Computed values

At the PBEsol level, B2 CoAl (Pm-3m, #221) shows a C44 of 152.3 GPa, a Poisson's ratio ν_H in the Hill approximation of 0.246, a polycrystalline longitudinal elastic wave velocity v_l of 7.456 km s⁻¹, a polycrystalline transverse sound velocity of 4.328 km s⁻¹ and a Debye temperature derived from elastic moduli of 638.3 K. Experiment gives CoAl (Pm-3m) a Debye temperature of 630 K (calorimetric, adiabatic low-temperature calorimetry).
At the rigid-ion Morse (force field) level, Ca2SnTiO6 (P4/mmm, #123) shows a C44 of 96.83 GPa, a Poisson's ratio ν_H in the Hill approximation of 0.251, a polycrystalline longitudinal elastic wave velocity v_l of 8.004 km s⁻¹, a polycrystalline transverse sound velocity of 4.612 km s⁻¹ and a Debye temperature derived from elastic moduli of 662.5 K.